First-principles data

According to PBEsol+DMFT at 600 K, paramagnetic, tetragonal tungsten bronze Ba3Ta5O15 has a DMFT mass enhancement 1/Z of 1.08, a γ_DMFT per f.u. of 7.6 mJ/(mol K²), an instantaneous on-site magnetic moment m_inst (DMFT) of 1.323 Bohr magnetons, a local magnetic moment at long times in dynamical mean-field theory of 0.08 Bohr magnetons and a paramagnetic DMFT band gap of 0.0 eV.
According to r2SCAN+DMFT at 600 K, paramagnetic, Sc2TiN3 in No. 139 has a DMFT mass enhancement 1/Z of 1.12, a γ_DMFT per f.u. of 3.4 mJ/(mol K²), an instantaneous on-site magnetic moment m_inst (DMFT) of 1.359 Bohr magnetons, a local magnetic moment at long times in dynamical mean-field theory of 0.10 Bohr magnetons and a paramagnetic DMFT band gap of 0.0 eV.
At the PBEsol+DMFT at 600 K, paramagnetic level, Y5Mo2O12 in No. 12 shows a DMFT mass enhancement 1/Z of 1.55, a γ_DMFT per f.u. of 47.1 mJ/(mol K²), a largest unscreened (instantaneous) local moment along one axis within DMFT of 1.57 Bohr magnetons, a maximum persistent local magnetic moment along one axis in the paramagnetic state (DMFT) of 0.34 Bohr magnetons and a paramagnetic DMFT band gap of 0.0 eV.
At the r2SCAN+DMFT at 600 K, paramagnetic level, PtTi3N2 in No. 194 shows a DMFT mass enhancement 1/Z of 1.14, a γ_DMFT per f.u. of 6.9 mJ/(mol K²), an instantaneous on-site magnetic moment m_inst (DMFT) of 1.467 Bohr magnetons, a local magnetic moment at long times in dynamical mean-field theory of 0.07 Bohr magnetons and a paramagnetic DMFT band gap of 0.0 eV.
In the lab, NaV2O5 (Pmmn) shows an optical gap of 0.9 eV (single crystal, 300 K, ellipsometry). At the PBEsol+DMFT at 600 K, paramagnetic level, alpha′-NaV2O5 shows a DMFT mass enhancement 1/Z of 1.82, a γ_DMFT per f.u. of 9.7 mJ/(mol K²), a largest unscreened (instantaneous) local moment along one axis within DMFT of 1.52 Bohr magnetons, a maximum persistent local magnetic moment along one axis in the paramagnetic state (DMFT) of 0.40 Bohr magnetons and a paramagnetic DMFT band gap of 0.0 eV.